Calculated properties

At the PBE+D3(BJ) level, BiAsSeTe₂ in R3m, rhombohedral (cell parameters taken from BiSbSeTe₂) shows a lowest optical phonon frequency at Γ (imaginary shown as negative) of 37.67 1/cm.
According to PBE+D3(BJ), WSTe in P6̄m2, hexagonal (uniaxially strained by +3.6% along [112̄0]) has a strain energy of 13.39 meV per atom and a uniaxial stress σ (positive in tension) of 5.726 GPa.
At the DFT-PBEsol level, MoOS in P4/nmm (remark: without LO-TO splitting) shows a highest-frequency Γ mode without LO–TO splitting of 723 1/cm.
According to SevenNet-0 (machine-learned potential), In₃Ga₃As₅Sb in Pm, monoclinic has a θD from elastic constants of 209.6 K.
Experimentally, unstrained SnTe (rock salt, Fm-3m) has a zone-centre TO phonon of 3.2 meV, or 25.8 cm⁻¹ (4 K). According to PET-OMat-S (machine-learned potential), cubic SnTe (ε_biax = +1.5% in the (0001) plane) (remark: without LO-TO splitting) has a highest-frequency Γ mode without LO–TO splitting of 48 1/cm.
According to DFT (LDA), Ba₂ZrTiO₆ in Fm3̄m, cubic (uniaxially strained by +3% along [001]) has a cell volume per atom of 13.4 Å³/atom.
When unstrained AuI (AuI type, tetragonal, P42/ncm) is measured, a = 4.36 Å. When unstrained AuI (P42/ncm) is measured, the density is 8.25 g/cm³ (293 K, pycnometry). At the PBE+D3(BJ) level, AuI in P4₂/ncm, tetragonal (ε_biax = +4.5% in the (001) plane) shows an a-axis lattice constant of 4.462 Å, a lattice constant c of 13.11 Å, a ρ_calc of 8.241 g/cc, a mean nearest-neighbor separation of 2.614 Å, a shortest Au–neighbor distance in the first coordination shell of 2.614 Å and a distance from gold to the furthest atom in its first coordination sphere of 2.614 Å.
At the DFT-PBEsol level, ordered In₀.₅Ga₀.₅N in R3m, rhombohedral shows a cell volume per atom of 13.4 Å³/atom.
Experiment gives CoFe (Pm-3m) a saturation moment per atom of 2.42 μB (magnetization). At the AM05 level, B2 CoFe in Pm3̄m, cubic shows a net magnetic moment μ of 2.24 μ_B/atom.
According to DFT-PBEsol, HfZrMo4N6 in C2/m (on the lattice of HfZrTi4N6) has a density of states within about 0.4 eV of the Fermi energy of 0.508 states/eV per atom.
According to MACE-MPA-0 (machine-learned potential), PtPd₂NiSi₄ in P4mm, tetragonal (ε_biax = -1.2% in the (001) plane) has a strain energy of 3.303 meV per atom and a direction-averaged in-plane stress σip (positive for tension) of -3.261 GPa.
At the SevenNet-l3i5 (machine-learned potential) level, Ca2ZrHfO6 in I4/m shows a lowest optical phonon frequency at Γ (imaginary shown as negative) of -169.4 1/cm.
At the DFT-PBEsol level, ScIn₂YN₄ in P3m1, trigonal (remark: without LO-TO splitting) shows a highest-frequency Γ mode without LO–TO splitting of 625 1/cm.
According to DFT-PBE, In2Ga2SeTe3 in Fmm2 (+1.2% biaxial strain in the (001) plane) (remark: doubtful) has a lattice constant c of 11.98 Å and a strain component in the direction normal to (001) of -0.806 %.
At the DFT-r2SCAN level, Pt₃PdGe₄ in Pm, monoclinic shows an a-axis lattice constant of 5.762 Å, a b-axis length of 3.686 Å, a lattice constant c of 6.167 Å, a ρ_calc of 12.45 g/cc, a mean nearest-neighbor separation of 2.487 Å and a ∠(a, c) of the conventional cell of 90.09 °.
According to DFT-PBEsol, YScGaN₃ in Imm2, orthorhombic (ε_biax = -3% in the (001) plane) has an a-axis lattice constant of 3.100 Å, a b-axis length of 4.523 Å, a lattice constant c of 9.680 Å, a ρ_calc of 6.009 g/cc, a mean nearest-neighbor separation of 2.166 Å and a shortest Y–neighbor distance in the first coordination shell of 2.262 Å.